DFT results

Q: What does MACE-MPA-0 (machine-learned potential) give for SrLaAuS3 in Cmcm (remark: without LO-TO splitting)?
A: The highest optical phonon frequency at Γ is 262 1/cm.

Task: estimate the PET-OMAD-S (machine-learned potential) result for SrCaZnAs2 in Cmc21, #36 (remark: without LO-TO splitting).
Answer: highest optical phonon frequency at Γ 256 1/cm

Q: What does DFT-PBEsol give for MnPtNi4 in Cmmm, #65 (remark: without LO-TO splitting)?
A: The highest optical phonon frequency at Γ is 269 1/cm.

Q: What does DFT-r2SCAN give for Au3Sn2Pb in R32, #155 (remark: without LO-TO splitting)?
A: The highest optical phonon frequency at Γ is 147 1/cm.

Task: estimate the PBEsol+SOC result for rock-salt InSe in Fm-3m (remark: without LO-TO splitting).
Answer: highest optical phonon frequency at Γ 99 1/cm
Experiment gives InSe (gamma (layered), R3m) a highest zone-centre phonon of 227 cm⁻¹ (Raman).

Task: estimate the DFT-HSE06 result for BaSr3H4P4 in Imm2, #44 (remark: without LO-TO splitting).
Answer: highest optical phonon frequency at Γ 2436 1/cm

Q: What does PET-OMAD-S (machine-learned potential) give for In3BP4 in P-4m2 (remark: without LO-TO splitting)?
A: The highest optical phonon frequency at Γ is 572 1/cm.

Q: What does PET-OMat-S (machine-learned potential) give for AgSn2P3 in Cc, #9 (remark: without LO-TO splitting)?
A: The highest optical phonon frequency at Γ is 325 1/cm.

Task: estimate the DFT-r2SCAN result for ordered Cd0.8Zn0.2S in I-4m2, #119 (remark: without LO-TO splitting).
Answer: highest optical phonon frequency at Γ 304 1/cm

Task: estimate the AM05 result for TiCo2Ni in P4/mmm (remark: without LO-TO splitting).
Answer: highest optical phonon frequency at Γ 304 1/cm

Q: What does SevenNet-l3i5 (machine-learned potential) give for ScInGaAl in Pmmm, #47 (remark: without LO-TO splitting)?
A: The highest optical phonon frequency at Γ is 217 1/cm.

Task: estimate the Tersoff (force field) result for ordered Ge0.2Si0.8 in I-4m2, #119 (under an applied pressure of 1 GPa) (remark: without LO-TO splitting).
Answer: highest optical phonon frequency at Γ 531 1/cm

Task: estimate the PET-OMat-S (machine-learned potential) result for TaW3Mo4 in Pmmm, #47 ((100)-plane biaxial strain: +1.5%) (remark: without LO-TO splitting).
Answer: highest optical phonon frequency at Γ 242 1/cm

Task: estimate the DFT-PBEsol result for CsRbZn2P2 in P-3m1 (remark: without LO-TO splitting).
Answer: highest optical phonon frequency at Γ 317 1/cm

Task: estimate the DFT-r2SCAN result for Ba3Ti2O7 in Fmm2, #42 ([010] axis strained uniaxially by -1.5%) (remark: without LO-TO splitting).
Answer: highest optical phonon frequency at Γ 644 1/cm

Q: What does DFT-PBEsol give for Ca2ScTaO6 in R-3, #148 (remark: without LO-TO splitting)?
A: The highest optical phonon frequency at Γ is 819 1/cm.

Q: What does DFT-PBEsol give for FrBe2BO3F2 in R32, #155 ((0001) biaxial strain, ε∥ = +2%, ε⊥ = 0) (remark: without LO-TO splitting)?
A: The highest optical phonon frequency at Γ is 1232 1/cm.

Q: What does DFT-r2SCAN give for ordered Rb0.8Li0.2I in R-3m, #166 (remark: without LO-TO splitting)?
A: The highest optical phonon frequency at Γ is 206 1/cm.

Task: estimate the DFT-r2SCAN result for Ca2AuP in Fm-3m, #225 (remark: without LO-TO splitting).
Answer: highest optical phonon frequency at Γ 198 1/cm

Q: What does DFT-PBEsol give for Ta2CrFe in Fm-3m, #225 ((001) biaxial strain, ε∥ = +3%, ε⊥ = 0) (remark: without LO-TO splitting)?
A: The highest optical phonon frequency at Γ is 279 1/cm.

Task: estimate the MEAM (force field) result for hexagonal close-packed Ir (remark: without LO-TO splitting).
Answer: highest optical phonon frequency at Γ 275 1/cm

Task: estimate the rev-vdW-DF2 result for 2H-SnS2 in P-3m1 (remark: without LO-TO splitting).
Answer: highest optical phonon frequency at Γ 327 1/cm
In the lab, it shows a highest zone-centre phonon of 339 cm⁻¹ (single crystal, room-temperature far-infrared reflectivity).

Q: What does PET-OMat-S (machine-learned potential) give for L12 MnNi3 in Pm-3m, #221 ([001] axis strained uniaxially by +1%) (remark: without LO-TO splitting)?
A: The highest optical phonon frequency at Γ is 286 1/cm.

Q: What does HSE12s give for L10 FePt in P4/mmm (+1% uniaxial strain along [100]) (remark: without LO-TO splitting)?
A: The highest optical phonon frequency at Γ is 216 1/cm.

Task: estimate the DFT-r2SCAN result for NaAlAsH in P63mc, #186 ([11-20] axis strained uniaxially by -1%) (remark: without LO-TO splitting).
Answer: highest optical phonon frequency at Γ 1675 1/cm

Q: What does DFT-PBEsol give for MgCdPt2In2 in P-4m2, #115 ((001)-plane biaxial strain: +1%) (remark: without LO-TO splitting)?
A: The highest optical phonon frequency at Γ is 247 1/cm.

Q: What does DFT-PBEsol give for SrMgO2 in P4/nmm, #129 (remark: without LO-TO splitting)?
A: The highest optical phonon frequency at Γ is 623 1/cm.

Task: estimate the PET-OMAD-S (machine-learned potential) result for BaSb2O6 in P4/mmm, #123 ((001) biaxial strain, ε∥ = +2%, ε⊥ = 0) (remark: without LO-TO splitting).
Answer: highest optical phonon frequency at Γ 815 1/cm

Task: estimate the DFT-PBEsol result for WRuN2 in P3m1, #156 (remark: without LO-TO splitting).
Answer: highest optical phonon frequency at Γ 731 1/cm

Task: estimate the SOGGA result for AlB2P3 in P3m1, #156 (under an applied pressure of 4 GPa) (remark: without LO-TO splitting).
Answer: highest optical phonon frequency at Γ 762 1/cm

Q: What does DFT-PBEsol give for Cu2HgSnS4 in I-42m (-1.5% biaxial strain in the (001) plane) (remark: without LO-TO splitting)?
A: The highest optical phonon frequency at Γ is 341 1/cm.

Task: estimate the DFT-PBEsol result for KAlSiO4 in I-4, #82 ((110)-plane biaxial strain: +1.2%) (remark: without LO-TO splitting).
Answer: highest optical phonon frequency at Γ 995 1/cm